Crystal & Symmetry & System & Theory & Volume [Å³ per atom] & experiment \\
\hline
rhombohedral Al$_2$O$_3$ (aluminium oxide) & R3m, No. 160 & -0.75% uniaxial strain along [11-20] & PET-MAD-S 1.6 (machine-learned potential) & 9 & unstrained Al2O3 (R-3c): volume = 8.47 Å³/atom (diffraction) \\
hexagonal HfN (hafnium mononitride) & P6$_3$/mmc, No. 194 & +2.4% uniaxial strain along [0001] & PET-OMAD-S (machine-learned potential) & 12 & unstrained HfN (Fm-3m): volume = 11.53 Å³/atom (diffraction) \\
trigonal W$_4$S$_3$Se$_5$ & P3m1, No. 156 & +1.5% biaxial strain in the (0001) plane & PBE+D3(BJ) & 19 & - \\
β-Ag2Te & P21/c & +1.5% biaxial strain in the (001) plane & SevenNet-l3i5 (machine-learned potential) & 24 & unstrained Ag2Te (P21/c): volume = 22.61 Å³/atom (diffraction) \\
In2B3PSb4 & R3m & - & PET-OMat-S (machine-learned potential) & 23 & - \\
EuFeTi2O6 & Fm-3m & at 12 GPa & GGA-PBEsol & 11 & - \\
rock-salt RbBr & Fm-3m & at 2 GPa & PBE+SOC & 38 & RbBr (Fm-3m) at ambient pressure: volume = 40.65 Å³/atom (diffraction) \\
ThSi & P63/mmc & -1.5% uniaxial strain along [0001] & r²SCAN & 34 & unstrained ThSi (Pnma): volume = 24.08 Å³/atom (diffraction) \\